Simulation summary

orthorhombic Ge7C (Pmm2) by SevenNet-0 (machine-learned potential) (remark: doubtful: it relaxed to a cell whose proportions differ from the given one's by over 8%) → bulk modulus B0 57 GPa
Sn4Ge7Si (P3m1), -2% biaxial strain in the (0001) plane by BLYP → atomic volume 28.8 Å³ per atom
ScCo2Sn (Fm-3m) by v2-sregTM → magnetic moment per atom 0.26 Bohr magnetons per atom [measured: saturation moment per atom 0.255 μB (at 4.2 or 5 K)]
LuC3O6H3 (R3m) by DFT-LDA (remark: doubtful: it includes the strain energy of another functional's geometry) → formation enthalpy -1.63 eV atom⁻¹
monoclinic MgPb3Sn2Te6 (C2/m), at 2 GPa by HISS → calculated band-gap energy 0.87 eV
rhombohedral ordered AlAs0.4P0.6 (R3m) by DFT-LDA → atomic volume 21.1 Å³ per atom
orthorhombic Gd3Pd5RhIn3 (Imm2) by HSE06 hybrid DFT → atomic volume 19.6 Å³ per atom
monoclinic PdSe2 (P2_1/c), +2% biaxial strain in the (001) plane, other dimensions held by r2SCAN+rVV10 (remark: without LO-TO splitting) → highest Γ-point phonon frequency 260 cm⁻¹ [measured: unstrained PdSe2 (orthorhombic puckered pentagonal layered, Pbca): highest zone-centre phonon 271.5 cm⁻¹ (300 K, Raman)]